## Hf2Ti2PdCu in Cmmm
CHGNet 0.3.0 (machine-learned potential) results
remark: doubtful: it relaxed to a cell whose proportions differ from the given one's by over 8%
volume: 18 Å³/atom

## CoNiAl2 in Pmma
PET-OMat-S (machine-learned potential) results
volume: 12 Å³/atom

## Ti2PtCuAl2 in P-6m2, -2.4% uniaxial strain along [1-100]
DFT-r2SCAN results
volume: 15 Å³/atom

## TiTaNb3 in Fmm2
DFT-PBEsol results
volume: 17 Å³/atom

## C2H2N2O in Pnma
PET-OMat-S+D3(BJ) (machine-learned potential) results
remark: doubtful: it relaxed to a cell whose proportions differ from the given one's by over 8%
volume: 11 Å³/atom

## Sr2PtAuGa12 in I4/mmm, +2% biaxial strain in the (100) plane
DFT-PBEsol results
volume: 20 Å³/atom

## Fe5Ga2Si in I4/mmm
DFT-PBEsol results
volume: 11 Å³/atom

## SrSnF6 in R-3m
DFT-PBEsol results
volume: 14 Å³/atom

## Sn8Si7C in R3m, at 2 GPa
BEEF-vdW results
volume: 26 Å³/atom

## InBr in Cmcm
AM05 results
volume: 32 Å³/atom
experimental value: volume 32.67 Å³/atom (diffraction)

## Sc2RhCoGa4 in Amm2
DFT-r2SCAN results
volume: 16 Å³/atom

## ordered Sn0.25Ge0.125Si0.625 in Ima2
DFT-r2SCAN results
volume: 24 Å³/atom

## Mn4Pd8MgInBi2 in C2/m
DFT-HSE06 results
volume: 17 Å³/atom

## AuPd2CuSn2 in P3m1
PET-OMat-S (machine-learned potential) results
volume: 18 Å³/atom

## cubic Laves phase NbCr2, at 3 GPa
PET-OMAD-S (machine-learned potential) results
volume: 13 Å³/atom
experimental value: NbCr2 (Fd-3m) at ambient pressure: volume 14.13 Å³/atom (diffraction)

## calcium iridate (CaIrO3) in P6322, at 4 GPa
MACE-MPA-0 (machine-learned potential) results
volume: 13 Å³/atom
experimental value: CaIrO3 (Cmcm) at ambient pressure: volume 11.31 Å³/atom (293 K, diffraction)

## lutetium tantalate (LuTaO4) in I41/a, at 20 GPa
DFT-PBEsol results
volume: 11 Å³/atom
experimental value: LuTaO4 (P2/c) at ambient pressure: volume 11.92 Å³/atom (diffraction)

## TiReSe4 in P2/m
r2SCAN+rVV10 results
volume: 21 Å³/atom

## In2STe2 in C2/m
rev-vdW-DF2 results
volume: 35 Å³/atom

## W2CoAg in Pmm2, at 4 GPa
BEEF-vdW results
volume: 15 Å³/atom

## hexagonal Li3Sb in P63/mmc, +2.4% biaxial strain in the (0001) plane
rSCAN results
volume: 21 Å³/atom
experimental value: unstrained Li3Sb (P63/mmc): volume 19.88 Å³/atom (diffraction)

## Hg2SnSTeSe in Cmcm
DFT-r2SCAN results
volume: 26 Å³/atom

## Ba2SrIn2As4 in C2/m
DFT-HSE06 results
volume: 30 Å³/atom

## BaCa5O6 in C2/m
rigid-ion Morse (force field) results
volume: 15 Å³/atom

## CCl3F in Pnma
r2SCAN+D3(BJ)+SOC results
volume: 22 Å³/atom

## Sn3PbO8 in Pm
DFT-r2SCAN results
volume: 12 Å³/atom

## Bi3PTe6 in R3m
GFN1-xTB (tight binding) results
volume: 28 Å³/atom

## HfTi4C5 in R-3m, -3% uniaxial strain along [11-20]
DFT-PBEsol results
volume: 10 Å³/atom

## SrPtO3 in Cmcm
DFT-r2SCAN results
volume: 13 Å³/atom

## ordered Ni5Al0.5Ga0.5As in I4/mmm
BEEF-vdW results
volume: 12 Å³/atom

## FeN3O3Br in P63mc, at 3 GPa
DFT (LDA) results
volume: 14 Å³/atom

## Sn4Ge2S3Te3 in P2/m
DFT-PBEsol results
volume: 26 Å³/atom